First-principles data

## TiHfCAs (P6_3mc, no. 186)
HSE06 results
remark: without LO-TO splitting
highest Γ-point phonon frequency: 541 1/cm

## Ba2AsTaO6 (Fm-3m)
PBEsol results
remark: without LO-TO splitting
highest Γ-point phonon frequency: 774 1/cm

## Tl2H2I3Br (Fmm2, no. 42), (001) biaxial strain, ε_∥ = +1%, ε_⊥ = 0
HSE06 results
remark: without LO-TO splitting
highest Γ-point phonon frequency: 1591 1/cm

## Rh2CoAl3 (P4/mmm, no. 123)
HISS results
remark: without LO-TO splitting
highest Γ-point phonon frequency: 406 1/cm

## TaTi2AlB (P4/mmm, no. 123)
LDA results
remark: without LO-TO splitting
highest Γ-point phonon frequency: 758 1/cm

## Cs2AsOF5 (I4mm, no. 107)
r²SCAN results
remark: without LO-TO splitting
highest Γ-point phonon frequency: 871 1/cm

## MgLaNO (Pmc2_1, no. 26)
r²SCAN results
remark: without LO-TO splitting
highest Γ-point phonon frequency: 533 1/cm

## CaGaInS4 (P4/nbm, no. 125)
SevenNet-0 (machine-learned potential) results
remark: without LO-TO splitting
highest Γ-point phonon frequency: 356 1/cm

## SrPtZn (P-6m2)
PBEsol results
remark: without LO-TO splitting
highest Γ-point phonon frequency: 202 1/cm

## Sb3GaS4Te2 (Cm, no. 8)
SevenNet-0 (machine-learned potential) results
remark: without LO-TO splitting
highest Γ-point phonon frequency: 318 1/cm

## Ga5PAs2Sb2 (Imm2, no. 44)
r²SCAN results
remark: without LO-TO splitting
highest Γ-point phonon frequency: 351 1/cm

## Mg2ZnI6 (C2/m, no. 12)
rVV10 results
remark: without LO-TO splitting
highest Γ-point phonon frequency: 236 1/cm

## Ga4SiGe3P4 (Cm, no. 8)
PBEsol results
remark: without LO-TO splitting
highest Γ-point phonon frequency: 406 1/cm

## Na2TeSOF4 (Cm, no. 8)
PBEsol results
remark: without LO-TO splitting
highest Γ-point phonon frequency: 839 1/cm

## anatase TiO2
PBEsol results
remark: without LO-TO splitting
highest Γ-point phonon frequency: 621 1/cm
experiment: highest zone-centre phonon = 639 cm⁻¹ (anatase, powder, Raman)

## Ta2Hf2GeSi (P4mm, no. 99)
PBEsol results
remark: without LO-TO splitting
highest Γ-point phonon frequency: 382 1/cm

## Mg2SeTe (P4/mmm, no. 123)
WC results
remark: without LO-TO splitting
highest Γ-point phonon frequency: 251 1/cm

## Cs3AuI2 (I4/mmm, no. 139)
PBEsol results
remark: without LO-TO splitting
highest Γ-point phonon frequency: 71 1/cm

## CdNbPt2 (P4/mmm)
optB86b-vdW results
remark: without LO-TO splitting
highest Γ-point phonon frequency: 227 1/cm

## Sn3Ge5 (P-4m2, no. 115), (110) in-plane biaxial strain of -0.75%
PBEsol results
remark: without LO-TO splitting
highest Γ-point phonon frequency: 251 1/cm

## GaAlBP3 (Imm2, no. 44)
HSE06 results
remark: without LO-TO splitting
highest Γ-point phonon frequency: 669 1/cm

## Mg4ZnSe5 (R3m), at 6 GPa
PBEsol results
remark: without LO-TO splitting
highest Γ-point phonon frequency: 368 1/cm

## Pd5AgSe (P4/mmm)
HISS results
remark: without LO-TO splitting
highest Γ-point phonon frequency: 221 1/cm

## Re3SnGe2 (P6/mmm, no. 191)
PBEsol results
remark: without LO-TO splitting
highest Γ-point phonon frequency: 261 1/cm